Simulation summary

r2SCAN meta-GGA gives Au3Ca4La3 (space group P6_3mc, No. 186) a density of 5.99 g/cm³, an energy above competing phases of 43 meV/atom, a cohesive energy of 3.58 eV/atom and a states at Fermi level of 1.41 per eV per atom.

r2SCAN meta-GGA predicts that GeH2S3 (space group Cc, No. 9) has a density of 2.32 g/cm³, an energy above competing phases of 3 meV/atom and a cohesive energy of 3.19 eV/atom.

r2SCAN+U gives FeO5S (space group P4/n, No. 85) a volume of 11 Å³ per atom.

r2SCAN meta-GGA predicts that double perovskite Ba2LuO6Os has a formation energy of -2.8 eV per atom.

r2SCAN meta-GGA predicts that LuNaO8ReTa (space group I-4, No. 82) has a density of 7.76 g/cm³ and a cohesive energy of 6.28 eV/atom.

r2SCAN meta-GGA gives B6Co2Y (space group Cmmm, No. 65) a bulk modulus of 227 GPa.

r2SCAN+U predicts that AgCoF8 (space group C2/m, No. 12) has a density of 4.10 g/cm³ and an energy above competing phases of 31 meV/atom.

r2SCAN meta-GGA gives Ir3Nb5 (space group P6_3/mcm, No. 193) a net magnetic moment of 0.0 μB per atom.

r2SCAN meta-GGA gives Ba2H12Pt3 (space group I4/mmm, No. 139) a formation energy of -0.3 eV per atom.

TASK predicts that Li4SnS4 (space group I41) has a calculated excess of the least direct gap over the band gap in TASK of 0.00 eV.

r2SCAN meta-GGA predicts that AlB2Be2 (space group Pmma, No. 51) has a net magnetic moment of 0.0 μB per atom.

r2SCAN meta-GGA predicts that Zn2VN3 (space group Cmc21) has a density of 5.40 g/cm³, an energy above competing phases of -125 meV/atom and a cohesive energy of 4.26 eV/atom.

r2SCAN+rVV10 gives Li4Cr2TcO7 (space group P1) a formation energy of -2.2 eV per atom.

r2SCAN meta-GGA predicts that Be4MoO3N2 (space group P3m1) has a shear modulus of 178 GPa and a Young's modulus of 431 GPa.

r2SCAN+U+rVV10 gives MnO2Tl (space group P-1, No. 2) a formation energy of -1.5 eV per atom.

r2SCAN+U predicts that Cr4O7Sr3 (space group Cmmm, No. 65) has a net magnetic moment of 0.0 μB per atom.

r2SCAN meta-GGA gives B5CoTaV (space group Amm2, No. 38) a calculated band gap of 0.0 eV.

r2SCAN+rVV10 gives BiCuP2Se6 (space group P-31c) a density of 5.45 g/cm³, an energy above competing phases of 17 meV/atom and a cohesive energy of 3.21 eV/atom.

DFT (PBE) gives K3Nb2W2O12 (space group P-4m2) a net magnetic moment of 0.0 μB per atom.

a learned potential, harmonic, on a structure that the potential relaxed and DFT didn't predicts that ScCrF5 (space group C2/c) has a lowest optical phonon at Γ (negative if imaginary) by a learned potential of 35 cm⁻¹, a highest phonon at Γ without the LO shift by a learned potential of 632 cm⁻¹, a lowest phonon among the waves that double the cell (negative if imaginary) by a learned potential of -44 cm⁻¹, a most imaginary phonon (negative, or 0 if there is none) by a learned potential of -44 cm⁻¹ and a top of the phonon spectrum by a learned potential of 684 cm⁻¹.

HSE06 hybrid DFT predicts that ZnW2O6 (space group P42/mnm) has a calculated band gap of 1.9 eV.

HSE06 hybrid DFT predicts that FHfLuO3 (space group P-1, No. 2) has a calculated band gap of 6.2 eV.

r2SCAN meta-GGA predicts that Ni2PSn (space group Pnma, No. 62) has a density of 7.65 g/cm³, an energy above competing phases of -2 meV/atom, a cohesive energy of 4.38 eV/atom and a states at Fermi level of 0.30 per eV per atom.

r2SCAN meta-GGA predicts that murdochite-type Cu6O8Pb has a density of 6.04 g/cm³, an energy above competing phases of 4 meV/atom and a cohesive energy of 4.06 eV/atom. Measurements on Cu6O8Pb (Fm-3m) find a density of 6.1 g/cm³ (murdochite, calculated from unit cell, X-ray).

r2SCAN+U gives La2CoIrO6 (space group P21/c) a largest atomic moment of 2.60 μB, a magnetisation of 0.37 T and a lead of parallel spins over the best other order of 4 meV per magnetic atom.

r2SCAN meta-GGA gives ordered Sr0.5Ca0.5VO3 (space group Fm-3m, No. 225) a density of 4.90 g/cm³, an energy above competing phases of 20 meV/atom, a cohesive energy of 6.04 eV/atom and a states at Fermi level of 0.22 per eV per atom.

r2SCAN+U predicts that perovskite NiO3Sm (space group Pnma, No. 62) has a volume of 11 Å³ per atom. Experimentally, it has a volume of 10.96 Å³/atom (diffraction).

HSE06 hybrid DFT predicts that Cu3S3Y (space group R-3, No. 148) has a calculated least direct gap of 2.56 eV, a density of 5.00 g/cm³ and an energy above competing phases of -12 meV/atom. In the lab, Cu3S3Y (trigonal, P-3) shows a band gap of 1.78 eV (conductivity) and a density of 4.9 g/cm³ (X-ray).

r2SCAN meta-GGA predicts that Cl9K3Mo2 (space group R3, No. 146) has a largest atomic moment of 1.67 μB, a magnetisation of 0.00 T and a lead of parallel spins over the best other order of -162 meV per magnetic atom.

r2SCAN+rVV10 predicts that AuNaS (space group Fddd, No. 70) has a density of 6.27 g/cm³, an energy above competing phases of -10 meV/atom and a cohesive energy of 3.42 eV/atom.

r2SCAN meta-GGA predicts that GaLaZn (space group P6_3mc, No. 186) has a net magnetic moment of 0.0 μB per atom.

r2SCAN meta-GGA gives Cr3NV (space group P4/mmm, No. 123) a formation energy of -0.5 eV per atom.